Simulation summary

Formula & Space group & System & Functional & Calculated electronic band gap [eV] & expt. \\
\hline
Hg5S3Te2 & Imm2 & - & revTPSS & 0.00 & - \\
intermetallic MnOsAl & P4/nmm, #129 & +2% strain along the [100] axis, no transverse cell relaxation & PBEsol & 0.00 & - \\
Ca2PdPtGa4Sn2 & Amm2 & - & MS2 & 0.00 & - \\
AlSiTe3 & C2/m, #12 & +1% equibiaxial strain in (001) & r²SCAN0 & 2.54 & - \\
copper indium telluride (CuInTe2) & I-42d, #122 & -1% equibiaxial strain in (110) & HSE06 & 1.03 & unstrained CuInTe2 (I-42d): band gap 0.95 eV \\
BeBr2ClRb & Cmc2_1, #36 & - & GW (G0W0 from HSE06) & 7.39 & - \\
intermetallic LiAl3 & Cmmm, #65 & - & HSE06 & 0.00 & - \\
intermetallic MgYRh4 & F-43m, #216 & - & TM & 0.00 & - \\